DFT results

With AM05, we obtain for Ag4Au2TaNbS8 in P-4m2 a heat of formation of -0.4 eV per atom.
With r2SCAN, we obtain for rhombohedral AuRhS₂ in R3̄m an orientationally averaged effective hole mass (harmonic average) of 0.815 mₑ.
Experiment gives unstrained Sr2Ta2O7 (Cmcm) a band gap of 4.6 eV. Calculations on orthorhombic strontium pyrotantalate (Sr₂Ta₂O₇) in Cmcm (+1.12% shear, axes [100] and [001]) with GW (G0W0@PBEsol) yield a calculated bandgap energy of 4.7 eV.
With PBEsol, we obtain for MgCu2Zn2O5 in R3m (on the lattice of MgCd2Zn2O5) a lowest optical-branch frequency at the BZ center (negative for an imaginary mode) of 58.36 1/cm.
With LDA, we obtain for tetragonal LaCu₂GeSi in I4mm a heat of formation of -0.6 eV per atom.
With BLYP, we obtain for orthorhombic Mo₂RuNi in Cmmm an average volume per atom of 15 Å^3/atom.
In experiments on unstrained LaGaO3 (Pnma), the band gap is 4.4 eV. Calculations on orthorhombic perovskite lanthanum gallate (+3% shear, axes [001] and [010]) with r2SCAN yield a calculated bandgap energy of 4.4 eV.
Calculations on monoclinic Ga₂Al₄PNAs₄ in Cm with r2SCAN yield a heat of formation of -0.6 eV per atom.
With MACE-MPA-0 (machine-learned potential), we obtain for La6Zr3O2 in I4/mmm (remark: without LO-TO splitting) a highest optical phonon frequency at Γ of 303 1/cm.
Calculations on cubic Rb₆OTe₂ in Fm3̄m with r2SCAN yield an average high-frequency dielectric constant of 3.855, an orientationally averaged refractive index in the long-wavelength limit of 1.963 and a double refraction (ne − no) of 0.000.
Calculations on ε-titanium monoxide (+3% equibiaxial strain in (0001)) with PBEsol yield a near-Fermi-level density of states (DOS, window half-width ≈ 0.2 eV) of 0.148 states/eV per atom, an E(ε) − E(0) of 25.19 meV/atom and an average in-plane stress (tensile positive) of 13.02 GPa.
Calculations on NiCuSn in I4/mmm with LDA yield a heat of formation of -0.2 eV per atom.
With HSE06, we obtain for tetragonal Mg₈Cu₂AlZn in P422 (uniaxially strained by +1% along [001]) a near-Fermi-level density of states (DOS, window half-width ≈ 0.4 eV) of 0.315 states/eV per atom.
Calculations on rhombohedral Sn₂ZrSe₆ in R3̄ with rVV10 yield a lowest optical-branch frequency at the BZ center (negative for an imaginary mode) of -26.35 1/cm.
With PBEsol+SOC, we obtain for orthorhombic Ir₂C in Pnnm a near-Fermi-level density of states (DOS, window half-width ≈ 0.2 eV) of 0.529 states/eV per atom.
With PET-OMAD-S (machine-learned potential), we obtain for orthorhombic NaAlSTe in I2₁2₁2₁ a heat of formation of -0.9 eV per atom.
Calculations on monoclinic Ca₃In₂As₄ in C2/m with r2SCAN+D3(BJ) yield an orientationally averaged effective hole mass (harmonic average) of 0.292 mₑ.
Calculations on rhombohedral AlB₄N₅ in R3m (+0.5% equibiaxial strain in (0001)) with LMBJ yield a calculated direct band gap of 5.581 eV.
With r2SCAN, we obtain for tetragonal Sc₂MoGa₅ in I4mm an average volume per atom of 17 Å^3/atom.
Calculations on trigonal BaMgBiH in P3m1 with LAK yield an orientationally averaged effective hole mass (harmonic average) of 0.270 mₑ.
With PBEsol, we obtain for chalcopyrite silver indium selenide in I4̄2d a lowest optical-branch frequency at the BZ center (negative for an imaginary mode) of 26.08 1/cm.
Calculations on rhombohedral ordered ScGa₀.₅Al₁.₅ in R3̄m with PBEsol yield an incompressibility of 93 GPa.
With rVV10, we obtain for monoclinic AuAsS in Cm (remark: without LO-TO splitting) a highest optical phonon frequency at Γ of 291 1/cm.
With PBEsol, we obtain for rhombohedral Li₃TaSSe₃ in R3m an average high-frequency dielectric constant of 3.371, an orientationally averaged refractive index in the long-wavelength limit of 1.836 and a double refraction (ne − no) of -0.031.